Ba-Pt-Zn compound BaPtZn [P6_3/mmc, #194]
functional: GGA-PBEsol
min. optical phonon freq. at Γ (imag. as negative): 49.20 1/cm

Mg-Pt-In compound MgPt2In [P4/mmm, #123]
functional: PET-OMat-S (machine-learned potential)
min. optical phonon freq. at Γ (imag. as negative): 79.00 1/cm

PbCd2SeTe2 [Cm, #8]
functional: r²SCAN
hole effective mass (harmonic mean over directions): 0.669 m₀

indium gold antimonide (InAuSb2) [P3m1, #156], at the lattice parameters of InGaSb2
functional: GGA-PBEsol
average nearest-neighbor distance: 2.699 angstrom
mean distance d_avg of the 4 nearest atoms from the Au site: 2.672 angstrom

Mo-Ir-Pt compound Mo6IrPt [P4/mmm, #123]
functional: LDA
average volume per atom: 14.8 Å3/atom

quaternary Heusler MnCoNiSn, ε_biax = -0.5% in the (001) plane
functional: HSE
net magnetic moment μ: 1.51 μB/atom
experimental value: unstrained MnCoNiSn (F-43m): saturation moment per atom = 1.2 μB (5 K, magnetisation isotherm to 50 kOe)

Rh-Ag compound Rh3Ag [Cmmm, #65], at the lattice parameters of Pd3Ag
functional: r²SCAN
average nearest-neighbor distance: 2.765 angstrom
mean distance d_avg of the 12 nearest atoms from the Rh site: 2.795 angstrom

KRuF6 (potassium hexafluororuthenate(V)) [R-3, #148]
functional: r²SCAN
remark: doubtful
average volume per atom: 20.5 Å3/atom

wurtzite CdSe [P63mc], +3.38% shear strain between [1-100] and [0001]
functional: PET-MAD-S 1.6 (machine-learned potential)
orientation-averaged phonon thermal conductivity at 300 K: 6.632 W m⁻¹ K⁻¹
κ_L perpendicular to c at 300 K: 6.570 W m⁻¹ K⁻¹
lattice contribution to the c-axis thermal conductivity at 300 K: 6.756 W m⁻¹ K⁻¹
mean κ_lat of the monoisotopic crystal at T = 300 K: 6.781 W m⁻¹ K⁻¹
experimental value: CdSe (hexagonal, P63mc): thermal conductivity = 6.9 W/(m K) (single crystal, along c, undoped); unstrained CdSe (hexagonal, P63mc): thermal conductivity = 0.09 W/(cm K), or 9 W/(m K); unstrained CdSe (hexagonal, point group 6mm, P63mc): thermal conductivity = 6.2 W/(m K) (single crystal, in the basal plane, 293 K)

CGeSi4 [P3m1, #156]
functional: GGA-PBEsol
bulk elastic modulus: 100 GPa

Li-V-Os-Sn compound LiVOsSn [F-43m, #216]
functional: SCAN
formation energy: -0.29 eV per atom

Rh-Ir-Pt-Cu compound Rh4IrPtCu6 [Cm, #8]
functional: GGA-PBEsol
polycrystalline shear wave velocity: 2.564 km/s
elastic Debye temperature θ_D: 366.8 K

Li2SiS3 [Cmc2_1, #36], pressurized to 4 GPa
functional: GW (G0W0@HSE06)
calculated minimum direct band gap: 5.376 eV

scandium gallium aluminum nitride (Sc3Ga2Al2N7) [R-3m, #166], at the lattice parameters of Sc3In2Al2N7
functional: HSE
min. optical phonon freq. at Γ (imag. as negative): -116.9 1/cm

La3CdAl3Ge2 [P-62m]
functional: HSE
calculated band gap: 0.00 eV

Pb6Se2S3 [C2]
functional: PET-OMat-S (machine-learned potential)
average volume per atom: 29.3 Å3/atom